[DFT-r2SCAN] GaAlSb₂ (I4̄2d, No. 122), temperature: 300: lattice thermal conductivity in its best direction at 300 K by the Boltzmann equation in r2SCAN = 43.88 W/(m K), mean lattice thermal conductivity with one isotope of each element at 300 K by the Boltzmann equation in r2SCAN = 43.66 W/(m K), share of the heat-carrying phonons' scattering that is by four-phonon collisions at 300 K by the Boltzmann equation in r2SCAN = 16.2 %, free path beyond which half of the heat is carried at 300 K by the Boltzmann equation in r2SCAN = 1311.7 nm, lattice thermal conductivity along a at 300 K by the Boltzmann equation in r2SCAN = 43.88 W/(m K), lattice thermal conductivity along b at 300 K by the Boltzmann equation in r2SCAN = 43.88 W/(m K)
[DFT-r2SCAN] CaAl₂O₄ (P2₁/m, No. 11): lattice thermal conductivity in its best direction at 300 K by the Boltzmann equation in r2SCAN = 21.61 W/(m K)
[r2SCAN+rVV10] Na2Sr3P4 (P21/c): lattice thermal conductivity in its best direction at 300 K by the Boltzmann equation in r2SCAN = 2.38 W/(m K)
[DFT-r2SCAN] NaPr3Ge4O13 (P-1): lattice thermal conductivity in its best direction at 300 K by the Boltzmann equation in r2SCAN = 2.07 W/(m K)
[DFT-r2SCAN] CuInSeS (I2₁2₁2₁, No. 24): lattice thermal conductivity in its best direction at 300 K by the Boltzmann equation in r2SCAN = 6.46 W/(m K)
[DFT-r2SCAN] Li3NbS4 (P-43m): lattice thermal conductivity in its best direction at 300 K by the Boltzmann equation in r2SCAN = 2.34 W/(m K)
[r2SCAN+rVV10] Al₂SbAs (I4̄2d, No. 122): lattice thermal conductivity in its best direction at 300 K by the Boltzmann equation in r2SCAN = 42.81 W/(m K)
[r2SCAN+rVV10] chalcopyrite BeSiAs₂ (I4̄2d, No. 122): lattice thermal conductivity in its best direction at 300 K by the Boltzmann equation in r2SCAN = 128.89 W/(m K), rise in the lattice thermal conductivity in r2SCAN with dispersion forces at 300 K with one isotope of each element = 0.94 %
[DFT-r2SCAN] SrZn2O3 (Cmc21), temperature: 300: lattice thermal conductivity in its best direction at 300 K by the Boltzmann equation in r2SCAN = 5.18 W/(m K), mean lattice thermal conductivity with one isotope of each element at 300 K by the Boltzmann equation in r2SCAN = 4.42 W/(m K), share of the heat-carrying phonons' scattering that is by four-phonon collisions at 300 K by the Boltzmann equation in r2SCAN = 8.2 %, free path beyond which half of the heat is carried at 300 K by the Boltzmann equation in r2SCAN = 13.4 nm, lattice thermal conductivity along a at 300 K by the Boltzmann equation in r2SCAN = 3.42 W/(m K), lattice thermal conductivity along b at 300 K by the Boltzmann equation in r2SCAN = 4.50 W/(m K)
[DFT-r2SCAN] AgZn₂GaSe₄ (I4̄2m, No. 121): lattice thermal conductivity in its best direction at 300 K by the Boltzmann equation in r2SCAN = 3.20 W/(m K)
[DFT-r2SCAN] CdSiAsP (I2₁2₁2₁, No. 24): lattice thermal conductivity in its best direction at 300 K by the Boltzmann equation in r2SCAN = 9.18 W/(m K), mean lattice thermal conductivity with one isotope of each element at 300 K by the Boltzmann equation in r2SCAN = 8.94 W/(m K), share of the heat-carrying phonons' scattering that is by four-phonon collisions at 300 K by the Boltzmann equation in r2SCAN = 11.0 %, free path beyond which half of the heat is carried at 300 K by the Boltzmann equation in r2SCAN = 304.4 nm, lattice thermal conductivity along a at 300 K by the Boltzmann equation in r2SCAN = 9.18 W/(m K), lattice thermal conductivity along b at 300 K by the Boltzmann equation in r2SCAN = 8.82 W/(m K)
[DFT-r2SCAN] Ga₃BO₆ (Pnma, No. 62), temperature: 300: lattice thermal conductivity in its best direction at 300 K by the Boltzmann equation in r2SCAN = 6.12 W/(m K), mean lattice thermal conductivity with one isotope of each element at 300 K by the Boltzmann equation in r2SCAN = 5.41 W/(m K), share of the heat-carrying phonons' scattering that is by four-phonon collisions at 300 K by the Boltzmann equation in r2SCAN = 6.7 %, free path beyond which half of the heat is carried at 300 K by the Boltzmann equation in r2SCAN = 26.9 nm, lattice thermal conductivity along a at 300 K by the Boltzmann equation in r2SCAN = 4.67 W/(m K), lattice thermal conductivity along b at 300 K by the Boltzmann equation in r2SCAN = 5.14 W/(m K)
[DFT-r2SCAN] CaNb2O6 (P21/c): lattice thermal conductivity in its best direction at 300 K by the Boltzmann equation in r2SCAN = 6.09 W/(m K)
[r2SCAN+rVV10] Ru₂SeS₃ (P2₁, No. 4): lattice thermal conductivity in its best direction at 300 K by the Boltzmann equation in r2SCAN = 23.49 W/(m K)
[r2SCAN+rVV10] MgHgS₂ (P4̄m2, No. 115): lattice thermal conductivity in its best direction at 300 K by the Boltzmann equation in r2SCAN = 2.77 W/(m K)
[DFT-r2SCAN] wurtzite-stannite Cu₂HgSiS₄: lattice thermal conductivity in its best direction at 300 K by the Boltzmann equation in r2SCAN = 1.70 W/(m K)
[DFT-r2SCAN] orthorhombic CaZrO₃: lattice thermal conductivity in its best direction at 300 K by the Boltzmann equation in r2SCAN = 4.58 W/(m K)
[DFT-r2SCAN] Cd₃BeTe₄ (P4̄3m, No. 215): lattice thermal conductivity in its best direction at 300 K by the Boltzmann equation in r2SCAN = 4.71 W/(m K), rise in the lattice thermal conductivity in r2SCAN at 300 K with one isotope of each element = 2.38 %
[r2SCAN+rVV10] LaBiSe₃ (Cmcm, No. 63): lattice thermal conductivity in its best direction at 300 K by the Boltzmann equation in r2SCAN = 1.57 W/(m K)
[DFT-r2SCAN] lithiotantite (LiTa₃O₈): lattice thermal conductivity in its best direction at 300 K by the Boltzmann equation in r2SCAN = 3.97 W/(m K)
[DFT-r2SCAN] Zn₆VO₄(PO₄)₃ (P1, No. 1), temperature: 300: lattice thermal conductivity in its best direction at 300 K by the Boltzmann equation in r2SCAN = 1.21 W/(m K), mean lattice thermal conductivity with one isotope of each element at 300 K by the Boltzmann equation in r2SCAN = 0.98 W/(m K), share of the heat-carrying phonons' scattering that is by four-phonon collisions at 300 K by the Boltzmann equation in r2SCAN = 20.5 %, free path beyond which half of the heat is carried at 300 K by the Boltzmann equation in r2SCAN = 4.2 nm, lattice thermal conductivity along a at 300 K by the Boltzmann equation in r2SCAN = 0.95 W/(m K), lattice thermal conductivity along b at 300 K by the Boltzmann equation in r2SCAN = 0.77 W/(m K)
[DFT-r2SCAN] Sr₆N₃I₂Br (P3̄m1, No. 164): lattice thermal conductivity in its best direction at 300 K by the Boltzmann equation in r2SCAN = 3.37 W/(m K)
[DFT-r2SCAN] half-Heusler TiPdSn: lattice thermal conductivity in its best direction at 300 K by the Boltzmann equation in r2SCAN = 14.53 W/(m K)
[DFT-r2SCAN] spinel ZnGa₂O₄, temperature: 300: lattice thermal conductivity in its best direction at 300 K by the Boltzmann equation in r2SCAN = 23.80 W/(m K), mean lattice thermal conductivity with one isotope of each element at 300 K by the Boltzmann equation in r2SCAN = 24.18 W/(m K), share of the heat-carrying phonons' scattering that is by four-phonon collisions at 300 K by the Boltzmann equation in r2SCAN = 4.1 %, free path beyond which half of the heat is carried at 300 K by the Boltzmann equation in r2SCAN = 182.6 nm, lattice thermal conductivity along a at 300 K by the Boltzmann equation in r2SCAN = 23.80 W/(m K), lattice thermal conductivity along b at 300 K by the Boltzmann equation in r2SCAN = 23.80 W/(m K); vs measured: thermal conductivity 22.1 W/(m K) (single crystal, 295 K, laser flash diffusivity)